r²SCAN run on La2RhIr3 in R-3m finished: K0 = 176 GPa
r²SCAN run on BiCuOSe in P4/nmm finished: K0 = 86 GPa; vs experiment: bulk modulus = 83 GPa (powder, synchrotron XRD in diamond anvil cell)
r²SCAN run on MnCo3B4 in Pm finished: K0 = 269 GPa
r²SCAN run on NdZnSn in P6_3/mmc finished: K0 = 68 GPa
r²SCAN run on La2PdSn3 in Cm finished: K0 = 69 GPa
r²SCAN run on PdPtGa2 in P2_1 finished: K0 = 167 GPa
r²SCAN run on CaCu2ZnGa in Imm2 finished: K0 = 76 GPa
r²SCAN run on Zr5Si4 in P6_3/mcm finished: K0 = 135 GPa
r²SCAN+rVV10 run on CaHBr in P4/nmm finished: K0 = 30 GPa
r²SCAN+rVV10 run on Ca4ScTe5 in I4/mmm finished: K0 = 46 GPa
r²SCAN run on HfAgZn4 in P4/mmm finished: K0 = 109 GPa
r²SCAN run on LiMnSb in P4/nmm finished: K0 = 38 GPa